{"compound": "SiTe", "space_group": "Cmc21", "system": "sheet, 3 layers", "method": "MS2", "electron affinity (EA) [eV]": 3.79}
{"compound": "AlCuRhSc (110)", "space_group": "F-43m", "system": "d_slab = 13.1 Å", "method": "hybrid DFT (HSE06)", "electronic density of states near the Fermi level (within about 0.2 eV) [states/eV per atom]": 0.474}
{"compound": "gurimite (V₂Ba₃O₈)", "system": "Rb(Ba) defect (6-fold site), 1 out of 6", "method": "DFT (r2SCAN)", "computed maximum gap around the Fermi energy [eV]": 3.990, "computed electronic gap between occupied and empty levels [eV]": 0.000, "lab value": "undoped V2Ba3O8 (R-3m): optical gap = 3.57 eV (powder, diffuse reflectance edge)"}
{"compound": "In4Al4As5Sb3", "space_group": "Cm", "system": "P substituting for As (site 3 of 5), 1 in 10", "method": "hybrid DFT (HSE06)", "remark": "doubtful: it includes the strain energy of another functional's geometry", "substitution energy [eV]": 0.06}
{"compound": "Ag3ZnIn3", "space_group": "P63/mmc", "system": "(0001) surface, 6.7 Å film", "method": "DFT-PBEsol", "workfunction [eV]": 4.26}
{"compound": "Zr₂HfS₆", "space_group": "R-3", "system": "Ta(Hf) defect, 1 out of 4", "method": "rVV10", "remark": "doubtful", "substitution energy [eV]": 1.96}
{"compound": "Mo₃Nb₂S₇Se₃", "space_group": "Cm", "system": "neutral Nb(Mo) defect (next to 3 S and 3 Se), periodic cell with 45 atoms", "method": "optB88-vdW", "remark": "doubtful: the average over energy may be far from the value at the Fermi level itself, and can even change the other way", "electronic density of states near the Fermi level (within about 0.4 eV) [states/eV per atom]": 0.373}
{"compound": "AlPd₄YMg₂ (10-10)", "space_group": "R-3m", "system": "d_slab = 5.2 Å", "method": "DFT (r2SCAN)", "electronic density of states near the Fermi level (within about 0.2 eV) [states/eV per atom]": 0.430}
{"compound": "BiTiHf (001)", "space_group": "Pnma", "system": "d_slab = 9.1 Å", "method": "rev-vdW-DF2", "workfunction [eV]": 4.12}
{"compound": "Na₂RbH₃", "space_group": "Immm", "method": "AM05", "computed maximum gap around the Fermi energy [eV]": 2.997, "computed electronic gap between occupied and empty levels [eV]": 2.997}
{"compound": "PtMg₂SrSi (100)", "space_group": "I4mm", "system": "d_slab = 6.6 Å", "method": "DFT-PBEsol", "electronic density of states near the Fermi level (within about 0.2 eV) [states/eV per atom]": 0.601}
{"compound": "chalcopyrite InCuSe₂", "method": "r²SCAN+D3(BJ)", "formation energy [eV/atom]": -0.53, "lab value": "formation enthalpy = -200 kJ/mol"}
{"compound": "TiAg₂K₂Se₄", "space_group": "C222", "system": "neutral Se(Ag) defect (site 2 of 2), periodic cell with 36 atoms", "method": "DFT (r2SCAN)", "computed maximum gap around the Fermi energy [eV]": 1.430, "computed electronic gap between occupied and empty levels [eV]": 0.168}
{"compound": "HfZrS4", "space_group": "C2/c", "method": "HISS+SOC", "computed direct band gap [eV]": 2.372}
{"compound": "Sn₂Mg₂Sr (100)", "space_group": "P4/nmm", "system": "d_slab = 7.1 Å", "method": "r²SCAN+rVV10", "E_surf [J m-2]": 0.74}
{"compound": "Pd7InSb2As2", "space_group": "C2/m", "system": "(100) surface, 8.1 Å film", "method": "SCAN+rVV10", "workfunction [eV]": 4.61}
{"compound": "CuNiZr₄ (100)", "space_group": "I422", "system": "d_slab = 13.1 Å", "method": "hybrid DFT (HSE06)", "remark": "doubtful: it includes the strain energy of another functional's geometry", "E_surf [J m-2]": 1.83}
{"compound": "AsP₃", "system": "freestanding sheet", "method": "DFT (LDA)", "remark": "doubtful", "ionization potential [eV]": 5.93}
{"compound": "Zn₂HfMg", "space_group": "Fm-3m", "system": "Cu(Mg) defect, 1 out of 8", "method": "r²SCAN+SOC", "substitution energy [eV]": 0.34}
{"compound": "InCuNi₂ (100)", "space_group": "I-4m2", "system": "d_slab = 9.3 Å", "method": "hybrid DFT (HSE06)", "electronic density of states near the Fermi level (within about 0.2 eV) [states/eV per atom]": 0.399}
{"compound": "SnHg3Se4", "space_group": "Pmn21", "system": "(010) surface, 15.0 Å film", "method": "SCAN+rVV10", "ionization potential [eV]": 4.85}
{"compound": "GaNi₂V", "space_group": "I4/mmm", "method": "DFT-PBEsol", "electronic density of states near the Fermi level (within about 0.4 eV) [states/eV per atom]": 1.068}
{"compound": "Sc10Sb3As3", "space_group": "P-62m", "system": "Ga substituting for As, 1 in 6", "method": "DFT (r2SCAN)", "substitution energy [eV]": 1.24}
{"compound": "FeRh3Al2", "space_group": "P4/mmm", "system": "(101) surface, 8.4 Å film", "method": "MACE-MPA-0 (machine-learned potential)", "E_surf [J m-2]": 2.37}